We ran HSE06@PBE on cubic ordered BaTe0.25Se0.75 (Pm-3m) and found that its calculated E_g (direct) is 2.592 eV.
When rhombohedral LiLaPCl (R3m) is calculated with WC, the calculated E_g (direct) is 2.115 eV.
We ran optB88-vdW on orthorhombic ordered Mo0.25W0.75S2 (Imm2) and found that its calculated E_g (direct) is 1.550 eV. In the lab, Mo0.25W0.75S2 (alloy, P63/mmc) shows an optical gap of 1.9 eV (1 layer, reflectance contrast at room temperature).
When rhombohedral ordered Ga0.5Al0.5N (R-3m) is calculated with GW (G₀W₀@PBE), the calculated E_g (direct) is 4.192 eV.
We ran HSE06@PBE on trigonal ordered W0.5Mo0.5O2 (P-3m1) and found that its calculated E_g (direct) is 2.010 eV.
We ran mBJ on Mg2SiGeO6 (Cm) and found that its calculated E_g (direct) is 4.944 eV.
When rhombohedral ordered CdS0.5Te0.5 (R3m) is calculated with PBE+D3 (remark: doubtful: the gap is so narrow that the bands may be crossed or inverted), the calculated E_g (direct) is 0.089 eV.
When GeC4Si3 (P3m1) is calculated with HSE06@PBE, the calculated E_g (direct) is 3.652 eV.